Simulation summary

| Crystal | Space group | System | Functional | Remark | Result | measured |
|---|---|---|---|---|---|---|
| LaRh2CoGa4 | R-3m | (11-20) surface, 8.3 Å film | HSE | doubtful: it includes the strain energy of another functional's geometry | E_surf 1.45 J m⁻² | - |
| Cd4ZnS4Se | Imm2 | - | r²SCAN | - | formation energy -0.83 eV/atom | - |
| AgBaI3(001) slab | C2/m | 15.2 Å thin film | HSE | - | computed E_g^dir 3.709 eV | - |
| GaTaO4 | Pbcn | In substituting for Ga, 1 in 8 | vdW-DF2 | - | computed largest eigenvalue gap in the neighborhood of the Fermi level 3.114 eV; computed energy separation between the highest filled and lowest empty states 3.114 eV | undoped GaTaO4 (P2/c): band gap = 4.61 eV (powder, diffuse reflectance) |
| WPbO4 | P213 | Bi substituting for W, 1 in 4 | GGA-PBEsol | - | cell spin magnetic moment 0.995 Bohr magnetons; maximum local spin moment 0.186 Bohr magnetons | - |
| AgCoMo6 | Pm-3 | - | r²SCAN | - | average DOS within approximately ±0.4 eV of the Fermi level 0.840 states/eV per atom; DOS spin polarization near E_F -15.16 %; maximum local spin moment 1.729 Bohr magnetons | - |
| Mg2Ca6O(111) slab | Fm-3m | 17.5 Å thin film | GGA-PBEsol | - | work function 3.40 eV | - |
| CrTiAs(10-10) slab | P-62m | 11.4 Å thin film | r²SCAN | doubtful | E_surf 1.59 J m⁻² | - |
| InCoIrHf(110) slab | F-43m | 4.5 Å thin film | LDA | - | computed E_g 0.00 eV | - |
| Cr4TaSc | F-43m | - | r²SCAN+rVV10 | doubtful: the reference from which the result counts may be unsound | formation energy 0.16 eV/atom | - |
| CrClBr2 | C2/m | isolated sheet, 1-layer-thick film | HSE | - | EA 4.42 eV | - |
| Ca2BeN2 | I4/mmm | (100) surface, 5.3 Å film | GGA-PBEsol | - | E_surf 1.64 J m⁻² | - |